Benchmark for Cs2NaPuCl6 (Fm-3m)

Formation energy
- calculated, r²SCAN+U: -2.367 eV/atom
- experiment: -2294.2 kJ/mol, or -2.3778 eV/atom (formation enthalpy, single crystal, 298.15 K)
- experiment: -2292 kJ/mol, or -2.376 eV/atom (formation enthalpy, ideal cryolite (elpasolite), cubic, single crystal, 298 K, solution calorimetry with thermochemical cycle)